NbO2 in I41/a, -2.4% uniaxial strain along [001], other dimensions held by LAK -> theoretical smallest direct gap 1.043 eV
dhcp aluminium in P6_3/mmc, initially P63/mmc by DFT-PBEsol -> density of states within about 0.2 eV of the Fermi level 0.404 states/eV per atom, mean Fermi velocity 13.04 10⁵ m/s, shear modulus (Hill average) 30.89 GPa, Young's modulus (Hill average) 82.31 GPa, energy relative to the fcc structure 14.36 meV/atom; vs lab value: Al (Fm-3m): shear modulus = 25 GPa, Young's modulus = 70.6 GPa (99.5% purity)
Al6SbAs5 in P3m1 by DFT (LDA) (remark: without LO-TO splitting) -> highest zone-center phonon 386 cm⁻¹
Ga4PAs3 in P-43m by optB88-vdW -> volume 23 Å³ per atom
Zr2SbN2 in I4/mmm, under 2 GPa pressure by DFT-PBEsol -> volume 17 Å³ per atom
MoCrN2 in P-3m1, P-3m1 ordering, 62% unlike pairs by DFT-r2SCAN (remark: doubtful: it includes the strain energy of another functional's geometry) -> energy relative to the Cc order -1.155 meV/atom
ZnMgO2 in R3m, (0001)-plane biaxial strain: +3% by PET-OMat-S+D3(BJ) (machine-learned potential) -> energy relative to the unstrained cell 15.87 meV/atom, mean in-plane stress, positive in tension 6.993 GPa
Al2BiLaO6 in P4_2/mcm, +1.5% axial strain in the [100] direction by PET-OMat-S+D3(BJ) (machine-learned potential) -> volume 11 Å³ per atom
zinc blende ZnS by DFT (LDA) -> shear modulus (Hill average) 34.47 GPa, Young's modulus (Hill average) 90.79 GPa, elastic constant C11 110.5 GPa, elastic constant C12 68.83 GPa, elastic constant C44 48.31 GPa; vs lab value: shear modulus = 33 GPa (cubic, polycrystal, 293 K, isotropic average from single-crystal data), Young's modulus = 87.6 GPa, C11 = 107.9 GPa (cubic, single crystal, 298 K), C12 = 66.6 GPa (zincblende), C44 = 45.1 GPa (cubic, single crystal, 302 K)
TiZrSrBaO6 in Pmm2 by DFT-HSE06 -> theoretical smallest direct gap 4.006 eV
Ni2PtFe in Pmma by AM05 -> magnetic moment 1.2 μB per atom
Ni6FeMn in Cmmm by r²SCAN+rVV10 -> magnetic moment 1.3 μB per atom
SmAsO4 in I41/a by DFT-r2SCAN (remark: doubtful: it includes the strain energy of another functional's geometry) -> formation energy -2.4 eV per atom
Al4Te2SeS in P3 by PET-MAD-S 1.6+D3(BJ) (machine-learned potential) -> shear modulus (Hill average) 15.17 GPa, Young's modulus (Hill average) 37.46 GPa, highest zone-centre vibration of the computed cell 452.7 cm⁻¹, energy relative to the P3m1 order -4.186 meV/atom, Poisson's ratio (Hill average) 0.235
CrFe3O6 in R3 by DFT (LDA) -> largest spin moment on one atom 3.235 μB
tungsten(IV) sulfide (WS2), 2D sheet, uniaxial ΔL/L_0 = +0.5% along the in-plane direction orthogonal to a shortest lattice vector by DFT-PBE -> energy relative to the unstrained cell 0.325 meV/atom, uniaxial stress, positive in tension 0.707 N/m
hcp elemental ruthenium, (0001)-plane biaxial strain: +1.5% by DFT-PBEsol -> density of states within about 0.2 eV of the Fermi level 0.784 states/eV per atom, mean Fermi velocity 6.810 10⁵ m/s, energy relative to the unstrained cell 11.53 meV/atom, mean in-plane stress, positive in tension 9.737 GPa
zinc blende aluminium arsenide in F-43m, (001)-plane biaxial strain: -0.75% by GW (G0W0@LDA) -> theoretical smallest direct gap 2.345 eV; vs lab value: unstrained AlAs (F-43m): smallest direct gap = 3.0 eV (300 K)
Ge5SiN8 in R-3m by DFT-r2SCAN (remark: doubtful: it includes the strain energy of another functional's geometry) -> formation energy -0.3 eV per atom
ZrHf3N4 in Cmmm, (001)-plane biaxial strain: -1.5% by MACE-MPA-0 (machine-learned potential) -> volume 12 Å³ per atom
InGaTe2 in I222 by TASK -> theoretical smallest direct gap 0.586 eV
VTiHf2N4 in Cmmm by RPBE -> magnetic moment 0.1 μB per atom
AlInCu2Se4 in P-3m1 by DFT-PBE -> hole mass (harmonic mean over directions) 0.622 m_e
TiSiC2 in P3m1, (0001)-plane biaxial strain: +1% by DFT-PBEsol (remark: without LO-TO splitting) -> highest zone-center phonon 794 cm⁻¹